Simulation summary

According to PET-OMat-S (machine-learned potential), hcp tantalum metal has a mean atomic volume of 18.8 Å^3/atom. Measurements on Ta (P-421m) find a volume of 18.44 Å³/atom (295 K, diffraction).
At the r²SCAN level, thiogallate-type cadmium thioaluminate (+2.4% biaxial strain in (110), no Poisson relaxation) (remark: doubtful) shows a hole conductivity effective mass (directional harmonic mean) of 1.660 mₑ.
At the GGA-PBEsol level, Al<sub>2</sub>GaIn<sub>2</sub>N<sub>5</sub> [R3m] (remark: doubtful) shows a formation energy of -0.59 eV per atom.
At the GGA-PBE level, Rb<sub>2</sub>Cs<sub>2</sub>Cl<sub>3</sub>Br [P4mm] (+1.6% biaxial strain in (100), no Poisson relaxation) shows a calculated E<sub>g</sub>^dir of 4.482 eV.